Calculated properties

Formula & Symmetry & System & Functional & Volume [Å³/atom] & observed \\
\hline
Cs$_2$KNi$_2$F$_9$ & No. 194 & - & PBE+U & 17.8 & - \\
BCT-ZnO & - & - & PET-OMat-S (machine-learned potential) & 13.0 & ZnO (P63mc): volume 11.90 Å³/atom (293 K, diffraction) \\
GaBNP & No. 156 & - & rSCAN & 11.9 & - \\
OsIrSe$_4$ & No. 10 & pressurized to 1 GPa & DFT (LDA) & 19.4 & - \\
SnSi$_2$O$_6$ & No. 5 & +1% uniaxial strain parallel to [100] & PET-OMAD-S (machine-learned potential) & 14.2 & - \\
MgZnO2 & R-3m & - & DFT (LDA) & 9.4 & - \\
NiBi$_2$ & No. 12 & under biaxial strain of -2.4% in the (001) plane & DFT-PBE & 23.8 & - \\
Re$_3$P & No. 121 & - & MACE-MPA-0 (machine-learned potential) & 14.0 & - \\
CoPd & No. 187 & - & DFT-PBE & 13.4 & - \\
HfZr$_2$N$_3$ & No. 164 & - & PET-OMat-S (machine-learned potential) & 12.0 & - \\
Ge2STe & Cm & at 2 GPa & PET-MAD-S 1.6 (machine-learned potential) & 23.3 & - \\
zincblende GaAs & No. 216 & - & DFT-PBE & 24.0 & volume 22.59 Å³/atom (diffraction) \\
ordered Hf$_{0.75}$Zr$_{0.25}$N & No. 65 & +1% uniaxial strain parallel to [001] & DFT-PBE & 11.8 & - \\
carobbiite (KF) & - & - & PBE+D3(BJ) & 19.1 & volume 19.11 Å³/atom (diffraction) \\
RuRh & R-3m & - & DFT (LDA) & 13.2 & - \\
Zn$_4$Sb$_2$S & No. 123 & - & DFT (LDA) & 21.5 & - \\
ordered Hf$_{0.5}$Zr$_{0.5}$N & No. 123 & under biaxial strain of +2% in the (100) plane & DFT-PBEsol & 11.9 & - \\
LaTaO$_4$ & No. 65 & - & SevenNet-l3i5 (machine-learned potential) & 15.1 & LaTaO4 (Cmc21): volume 13.63 Å³/atom (diffraction) \\
NaGeI$_3$ & No. 160 & - & DFT-r2SCAN & 45.5 & - \\
BaPbTi$_2$O$_6$ & No. 38 & under biaxial strain of +1.5% in the (001) plane & SCAN & 13.0 & - \\
Hf$_5$CN$_4$ & No. 166 & +1.5% uniaxial strain parallel to [1$\bar{1}$00] & PET-MAD-S 1.6 (machine-learned potential) & 11.9 & - \\
rock-salt InN & Fm-3m & - & CHGNet 0.3.0 (machine-learned potential) & 13.2 & InN (P63mc): volume 15.39 Å³/atom (diffraction) \\
rocksalt YS & No. 225 & - & DFT-PBEsol & 20.3 & volume 20.65 Å³/atom (diffraction) \\
ordered In$_{0.4}$Al$_{0.6}$As & No. 160 & - & SevenNet-0 (machine-learned potential) & 25.9 & - \\
fcc Ni & - & moments aligned ferromagnetically & DFT-PBE & 10.9 & Ni (Fm-3m): volume 10.94 Å³/atom (293 K, diffraction) \\
Ru$_6$PbGe & No. 187 & - & DFT-PBE & 15.1 & - \\
Mg$_3$Hf$_2$O$_7$ & No. 36 & - & DFT-PBEsol & 11.2 & - \\
In$_4$GaP$_2$As$_3$ & No. 160 & - & vdW-DF-C09 & 26.7 & - \\
KAgIn2Se4 & I-4 & - & DFT-PBE & 32.2 & - \\
ordered Si$_{0.5}$Ge$_{0.5}$ & No. 156 & +2% uniaxial strain parallel to [0001] & GFN1-xTB (tight binding) & 23.3 & - \\
La2ScAlO6 & P4/mmm & at 10 GPa & DFT-PBE & 11.7 & - \\
MgO & No. 136 & - & DFT-r2SCAN & 12.3 & MgO (Fm-3m): volume 9.35 Å³/atom (300 K, diffraction) \\